DFT results

Formula, Symmetry, Case, Method, Remark, Ionization potential [eV], expt.
monoclinic Ge2SSe, "P2_1/m, no. 11", "freestanding sheet, 2 layers thick", LDA, -, 4.9, "Ge2SSe (alloy, Pnma): ionisation energy = 5.6 eV (XPS)"
trigonal AlGaBAs3, "P3m1, no. 156", "(11-20) facet, t_film = 3.8 Å", HSE06@PBE, -, 5.9, -
hexagonal GaInSe2, "P6_3mc, no. 186", "freestanding sheet, 4 layers thick", PBE+D3(BJ), doubtful, 5.0, -
wurtzite GaAs, "P6_3mc, no. 186", "(10-10) facet, t_film = 10.6 Å", RPBE, -, 4.7, "GaAs (F-43m): ionisation energy = 5.4 eV (clean surface prepared in UHV, approximate)"
ScSbSeTe2, -, freestanding sheet, SCAN, -, 5.5, -
orthorhombic InOBr, "Pmmn, no. 59", "freestanding sheet, number of layers: 1", PBE+D3(BJ), -, 7.2, -
GeSiO4, P21, "(001) surface, 21.4 Å film", PBE, -, 8.1, -
diamond cubic Si, "Fd-3m, no. 227", "(0 0 1) facet, hydrogen-terminated film, 5.4 Å thick", HSE06@PBE, -, 5.8, -
Ga2TeSe, R3m, "sheet, 1 layer", rVV10, doubtful, 5.3, -
monoclinic HfO2, -, "(0 0 1) facet, t_film = 10.5 Å", PBE, -, 7.2, -
tetragonal CdMgSe2, "I-42d, no. 122", "(1 1 0) facet, t_film = 10.6 Å", RPBE, -, 5.9, -
orthorhombic CrYO3, "Pnma, no. 62", "(1 0 0) facet, t_film = 11.1 Å", PBEsol, not the ground state, 3.9, -
wurtzite AlN, -, "(11-20) facet, t_film = 9.3 Å", PBEsol, -, 5.9, "AlN (P63mc): ionisation energy = 9.5 eV (air-exposed epitaxial film, unchanged after sputter and anneal, synchrotron ARUPS)"
trigonal ZrSSe, "P3m1, no. 156", "freestanding sheet, number of layers: 1", rSCAN, doubtful, 6.1, -
rhombohedral TaAgO3, "R-3c, no. 167", "(11-20) facet, t_film = 5.5 Å", r2SCAN, -, 5.7, -
rhombohedral Bi2Te2Se, "R3m, no. 160", "freestanding sheet, 2 layers thick", HSE06@PBE, doubtful, 5.8, -
TiO2-II, Pbcn, "(001) surface, 7.4 Å film", SCAN, -, 7.0, "TiO2 (P42/mnm): ionisation energy = 7.36 eV (single crystal, (001) face, photoelectron spectroscopy)"
rock salt MgSe, -, "(1 1 0) facet, t_film = 11.7 Å", LAK, -, 5.3, -
monoclinic GeSn2N4, "P2_1/m, no. 11", "(0 1 0) facet, t_film = 5.0 Å", r2SCAN, -, 5.8, -
SiGe, Pmma, "(001) surface, 16.6 Å film, hydrogen-capped", LDA, -, 4.7, -
trigonal TaSiC2, "P3m1, no. 156", "(11-20) facet, t_film = 6.4 Å", r2SCAN, -, 4.2, -
Mg2Si, -, "slab model of the (111) surface, t ≈ 15 Å, outermost Mg atoms replaced with Ca", PBEsol, -, 1.9, -
trigonal YLaO3, "P3m1, no. 156", "(11-20) facet, t_film = 7.6 Å", PBE, -, 4.2, -
trigonal SnSi3, "P3m1, no. 156", "(11-20) facet, hydrogen-terminated film, 12.2 Å thick", HSE06, -, 4.8, -
tetragonal Al2GaP3, "I-4m2, no. 119", "(1 0 0) facet, t_film = 5.8 Å", PBE, -, 5.6, -
rhombohedral Al2AsSb, "R3m, no. 160", "(11-20) facet, t_film = 6.2 Å", HSE06, -, 5.5, -
BaSrF4, R-3m, "(11-20) surface, 6.5 Å film", PBE, -, 6.2, -
anticotunnite Na2S, -, "(0 0 1) facet, t_film = 4.2 Å", PBEsol, -, 3.1, -
monoclinic BiSbSe3, "C2/m, no. 12", "freestanding sheet, number of layers: 1", PBE+D3(BJ), -, 5.7, -
rhombohedral CrBr3, -, "freestanding sheet, number of layers: 1", SCAN, -, 7.1, -
CoMoSi, -, "slab model of the (110) surface, with a thickness of about 8 Å, orientation given in the ordered crystal's own axes", AM05, -, 4.7, -
tetragonal CuLaOS, "P4/nmm, no. 129", "(1 0 0) facet, t_film = 8.0 Å", PBE+D3(BJ), -, 4.0, -